Calculated properties

Within PBEsol, BiAlF6 (R-3) is found to have a me* of 0.96 m_0.
Measurements on Au (Fm-3m) find a volume of 16.88 Å³/atom (293 K, diffraction). Within SCAN, cubic Au (gold) (Im-3m) is found to have a mean atomic volume of 17.4 Å³ per atom.